orthorhombic AgNi3Al4 (space group Cmmm, orthorhombic) / LDA / calculated Eg: 0.00 eV
monoclinic HfZrSe2Te2 (space group Cm, monoclinic), +3% (100) biaxial strain / optB86b-vdW (remark: doubtful: the gap is so narrow that the bands may be crossed or inverted) / calculated Eg: 0.11 eV
monoclinic ScSeF (space group C2/m, monoclinic), +0.75% (001) biaxial strain / PBEsol0 / calculated Eg: 3.32 eV
Cs4AuLiAs2 (space group C2/m) / HSE06 / calculated Eg: 1.69 eV
PdPt5Ag2 (space group Immm) / r2SCAN+D3(BJ)-ATM / calculated Eg: 0.00 eV
rhombohedral Hg2Zn3S3Se2 (space group R3m, rhombohedral) / r2SCAN / calculated Eg: 0.44 eV
monoclinic W4S2TeSe5 (space group Cm, monoclinic) / HSE06 / calculated Eg: 1.19 eV
trigonal GaB2P3 (space group P3m1, trigonal), -0.8% (0001) biaxial strain / HSE06 / calculated Eg: 0.55 eV
rhombohedral Al5P3As2 (space group R3m, rhombohedral) / LDA / calculated Eg: 1.29 eV
rock-salt MgSe (space group Fm-3m) / rSCAN / calculated Eg: 2.45 eV [measured: MgSe (zinc blende, F-43m): band gap 4.05 eV (300 K)]
orthorhombic SrYAgSe3 (space group Cmcm, orthorhombic) / HISS / calculated Eg: 2.56 eV
trigonal PtPd2 (space group P-3m1, trigonal), +3% (0001) biaxial strain / optB88-vdW / calculated Eg: 0.00 eV
BeHgS2 (space group P-4m2), -2.25% uniaxial strain along [001] / GLLB-SC / calculated Eg: 2.24 eV
monoclinic ZrW2S5Se (space group Cm, monoclinic), +0.75% (001) biaxial strain / HSE06 / calculated Eg: 0.00 eV
Al2PAs (space group Pmc21), on the lattice of Al2PSb / r2SCAN / calculated Eg: 1.98 eV
Ruddlesden–Popper Sr3Ti2O7 (space group I4/mmm), +0.75% shear strain between [100] and [001] / GW (G₀W₀@r2SCAN) / calculated Eg: 3.73 eV [measured: unstrained Sr3Ti2O7 (I4/mmm): band gap 3.44 eV (powder, 295 K, diffuse reflectance)]
orthorhombic Ga3AlPAs3 (space group Pmm2, orthorhombic), (001) biaxial strain, ε∥ = +1.5%, ε⊥ = 0 / r2SCAN+D4 / calculated Eg: 1.41 eV
orthorhombic V2Zn5In (space group C222, orthorhombic) / LDA / calculated Eg: 0.00 eV
rhombohedral CsLaIn2I6 (space group R3, rhombohedral) / TASK / calculated Eg: 2.72 eV
monoclinic SnHfGe2O7 (space group C2, monoclinic) / optPBE-vdW / calculated Eg: 2.93 eV
tetragonal NbZn2Mg (space group P4/mmm, tetragonal), same cell size and shape as NbZn2Al / rMS-RPBEl / calculated Eg: 0.00 eV
monoclinic CsRb3I8 (space group Cm, monoclinic) / PBEsol / calculated Eg: 1.22 eV
orthorhombic KCaBr3 (potassium calcium bromide) (space group Cmcm, orthorhombic), (001) biaxial strain, ε∥ = -2.25%, ε⊥ = 0 / DD-r2SCANH / calculated Eg: 7.49 eV
D022 MoNi3 (space group I4/mmm, tetragonal) / r2SCAN / calculated Eg: 0.00 eV
triclinic Ag4TeS7 (space group P1, triclinic), +1.2% (001) biaxial strain / DD-RSH-CAM / calculated Eg: 2.65 eV
Sr2Bi2O2Te3 (space group C2/m) / HSE06 / calculated Eg: 1.34 eV
tetragonal Ga2AlBN4 (space group P-42m, tetragonal) / r2SCAN / calculated Eg: 3.38 eV
Ti3AlN (space group P4/mbm) / HSE06 / calculated Eg: 0.00 eV
Mg4SeTe3 (space group R3m) / LDA / calculated Eg: 1.71 eV
tetragonal Cu2AlBSe4 (space group I-4, tetragonal), +3% uniaxial strain parallel to [001] / HSEsol / calculated Eg: 2.67 eV
rhombohedral Mg2SeTe (space group R3m, rhombohedral) / PBEsol / calculated Eg: 1.66 eV
trigonal InAlN2 (space group P3m1, trigonal) / LDA / calculated Eg: 0.99 eV [measured: Al0.5In0.5N (alloy, wurtzite, P63mc): optical gap 2.56 eV (film, sputtered on sapphire, degenerate n-type 10^20-10^21 cm-3, Burstein-Moss shifted)]